Calculated properties

We ran WC on marcasite-type RuTe2 in Pnnm (remark: doubtful: it includes the strain energy of another functional's geometry) and found that its formation enthalpy is -0.4 eV/atom. When RuTe2 (Pa-3) is measured, the formation enthalpy is -121.1 kJ/mol (powder, 298.15 K, Knudsen effusion mass spectrometry at 860-1030 K).
We ran PBE+D3(BJ) on VSnTe4 in P3m1 and found that its calculated energy gap is 0.0 eV.
When PdSe2 in Pa-3 (-1.5% biaxial strain in the (111) plane) is calculated with r2SCAN, the calculated energy gap is 0.0 eV. In the lab, unstrained PdSe2 (Pbca) shows a band gap of 0.4 eV (powder, resistivity).
We ran SevenNet-0 (machine-learned potential) on MgSc$_{2}$N$_{2}$F$_{2}$ in #216 and found that its softest optical mode frequency at q = 0 (negative if unstable) is 73.80 1/cm.
We ran LDA on Mg$_{2}$AgCd in #225 (-1% uniaxial deformation along [111]) and found that its V/N is 18 Å³ per atom.
When W$_{4}$Se$_{7}$Te in #156 (biaxially strained by +1% in the (0001) plane) is calculated with PBE+D3(BJ), the V/N is 21 Å³ per atom.
We ran MACE-MPA-0 (machine-learned potential) on TaNbP$_{2}$ in #8 and found that its compression modulus is 193 GPa.
When beta-quartz silicon dioxide is calculated with r2SCAN, the calculated minimum direct band gap is 6.461 eV. When SiO2 (P42/mnm) is measured, the optical gap is 8.75 eV (single crystal, 290 K, optical absorption threshold).
When RuNiGeSi in #6 is calculated with PBEsol, the mean distance d$_{avg}$ of the 10 nearest atoms from the Ru site is 2.622 angstrom.
When WSSe in Pm is calculated with GW (G0W0@PBE), the calculated energy gap is 1.2 eV. In the lab, WSSe (P3m1) shows an optical gap of 1.89 eV (film, 1 layer, 4 K, reflectance contrast and photoluminescence).
When Pb2NbTiO6 in P4mm is calculated with LDA (remark: doubtful), the electronic density of states near the Fermi level (within about 0.2 eV) is 0.256 states/eV per atom.
When Sr$_{3}$AsSb in #221 (at 1 GPa) is calculated with BLYP, the V/N is 40 Å³ per atom.
When RbKNi2F6 in P4/mmm is calculated with PBE+U, the V/N is 14 Å³ per atom.
We ran GFN1-xTB (tight binding) on SiGe in #8 (under +3% shear between [010] and [001]) and found that its strain-induced change in total energy is 2.313 meV per atom and its τ$_{shear}$ is 1.066 GPa.
When B2 silver(I) bromide is calculated with r2SCAN, the V/N is 23 Å³ per atom. When AgBr (Fm-3m) is measured, the volume is 24.04 Å³/atom (diffraction).
When Mn2TlO4 in Pnma is calculated with PBE+U, the calculated gap between occupied and unoccupied bands at the sampled k-points (may overestimate the band gap, reported as 0 below 0.1 eV) is 0.34 eV.
When Li$_{2}$Sn$_{2}$C$_{3}$ in #160 is calculated with SevenNet-l3i5 (machine-learned potential), the shear modulus (VRH average) is 34.27 GPa, the VRH-averaged elastic modulus E is 90.33 GPa, the elastic stiffness coefficient c$_{11}$ is 135.9 GPa, the elastic stiffness coefficient c$_{12}$ is 83.33 GPa, the elastic stiffness coefficient c$_{13}$ is 34.13 GPa and the elastic stiffness coefficient c$_{33}$ is 168.8 GPa.
We ran PET-MAD-S 1.6+D3(BJ) (machine-learned potential) on HfTiI8 in P2 (remark: without LO-TO splitting) and found that its maximum zone-center phonon frequency (no LO-TO splitting) is 276 1/cm.
We ran PET-OMat-S (machine-learned potential) on Re$_{2}$MoO$_{9}$ in #123 and found that its compression modulus is 223 GPa.
When corundum-type In2O3 in R-3c (+0.75% uniaxial strain along [11-20]) is calculated with PET-OMat-S (machine-learned potential), the V/N is 13 Å³ per atom. When unstrained In2O3 (R-3c) is measured, the volume is 12.61 Å³/atom (diffraction).
We ran PBE on Hf$_{4}$Sn$_{2}$CN in #164 (remark: doubtful: it includes the strain energy of another functional's geometry) and found that its formation enthalpy is -0.9 eV/atom.
When SrPbTi$_{2}$O$_{6}$ in #121 is calculated with PBEsol, the calculated energy gap is 1.9 eV. In the lab, Pb0.5Sr0.5TiO3 (alloy) shows an optical gap of 3.55 eV (film).
When Cd$_{4}$Hg$_{2}$SeS$_{5}$ in #156 (biaxially strained by +1.5% in the (11$\bar{2}$0) plane) is calculated with PBEsol, the out-of-plane strain normal to (11$\bar{2}$0) is -1.504 %.
We ran PBEsol on YScFe$_{4}$ in #216 (biaxially strained by -1.5% in the (001) plane) and found that its V/N is 14 Å³ per atom.